Computed values

r2SCAN+rVV10 gives CuZr2 (C2/m) (biaxially strained by -3.6% in the (010) plane, cell otherwise fixed) a calculated band-gap energy of 0.00 eV. When unstrained CuZr2 (I4/mmm) is measured, the band gap is 0 eV (a metal, no gap).
GGA-PBEsol predicts that PdNiAg2 (Pmmm) ((010) in-plane biaxial strain of -0.8%) has a calculated band-gap energy of 0.00 eV.
B3LYP gives Bi2S3 (R-3) a calculated band-gap energy of 1.82 eV. In experiments on Bi2S3 (Pnma), the band gap is 1.3 eV (direct).
HSE06@PBE predicts that GaAl5P6 (Cm) has a calculated band-gap energy of 2.30 eV.
WC predicts that Li2NbOsN6 (R-3) has a calculated band-gap energy of 0.00 eV.
HSEsol predicts that monoclinic ZrO2 has a calculated band-gap energy of 5.16 eV. In the lab, it shows a band gap of 5.5 eV.
HSEsol predicts that HfSSe (P3m1) has a calculated band-gap energy of 1.17 eV.
HSE predicts that Ba2ZrTiO6 (Pmm2) has a calculated band-gap energy of 3.85 eV. In experiments on Ba2ZrTiO6 (alloy, Pm-3m), the band gap is 3.3 eV (diffuse reflectance).
HSE gives β-quartz SiO2 a calculated band-gap energy of 7.34 eV. Experiment gives SiO2 (α-quartz, P3121) a band gap of 8.9 eV.
rVV10 predicts that GaGe2SbTe5 (P3m1) ((0001) in-plane biaxial strain of +0.75%) has a calculated band-gap energy of 0.00 eV.
HSE06@PBE predicts that B1 AlN has a calculated band-gap energy of 5.81 eV. Experiment gives AlN (2H, P63mc) a band gap of 6.2 eV (300 K).
PBE0 gives Cu2HgSiTe4 (Fmm2) a calculated band-gap energy of 1.48 eV.
DFT-LDA predicts that hcp Ir (under 5 GPa pressure) has a calculated band-gap energy of 0.00 eV. In the lab, Ir (Fm-3m) at ambient pressure shows a band gap of 0 eV (a metal, no gap).
LAK gives HfMoSi (Pnma) a calculated band-gap energy of 0.00 eV.
HSE06@PBE gives CaSrNF (R3m) (+1% biaxial strain in the (0001) plane) a calculated band-gap energy of 2.90 eV.
GGA-PBEsol predicts that RuPtAgAl (P4_2/mmc) has a calculated band-gap energy of 0.00 eV.
GW (G0W0@PBE) gives CaF2 (Fm-3m) a calculated band-gap energy of 10.67 eV. Experimentally, it has a band gap of 12.0 eV (fluorite).
HSE06@PBE predicts that Sn7ZnO8 (Pmm2) (-1% biaxial strain in the (001) plane) has a calculated band-gap energy of 1.08 eV.
HSE06@PBE gives YLuAl2O6 (P-3m1) ((10-10) in-plane biaxial strain of +0.8%) a calculated band-gap energy of 5.23 eV.
GGA-PBEsol predicts that Hg2Zn2Se2TeS (P3m1) has a calculated band-gap energy of 0.00 eV.
PBE+D3(BJ) gives SeS2 (C2) (C2 order with 33% unlike pairs) a calculated band-gap energy of 1.40 eV.
GW (G0W0@PBE) gives NaLiNb2O4 (P-3m1) a calculated band-gap energy of 2.22 eV.
GGA-PBEsol gives ordered Cd0.25Mg0.75S (P3m1) a calculated band-gap energy of 2.21 eV.
GW (G0W0@PBE) predicts that WMoSSe3 (P3m1) has a calculated band-gap energy of 1.14 eV.
GGA-PBEsol gives La2CoO4 (I4/mmm) ((001) in-plane biaxial strain of -2.4%) a calculated band-gap energy of 0.00 eV.
GW (G0W0@PBE) gives InHF2 (P4/mmm) (+3% biaxial strain in the (001) plane) a calculated band-gap energy of 2.80 eV.
HSE06@PBE gives ordered ZnS0.5Te0.5 (P3m1) (ε_[1-100] = -0.75%, uniaxial) a calculated band-gap energy of 1.04 eV. When unstrained ZnS0.5Te0.5 (alloy) is measured, the band gap is 2.36 eV.
GGA-PBE gives ordered Sc0.6Ga0.4N (R-3m) a calculated band-gap energy of 0.96 eV.
HSE06@PBE predicts that a 2D sheet of BN has a calculated band-gap energy of 5.65 eV.
GGA-PBE gives TiSi3O8 (Immm) a calculated band-gap energy of 1.73 eV.
GGA-PBEsol predicts that PbInO3 (Pm-3m) has a calculated band-gap energy of 0.00 eV.
r²SCAN gives Y2GeSiO7 (Cm) a calculated band-gap energy of 5.11 eV.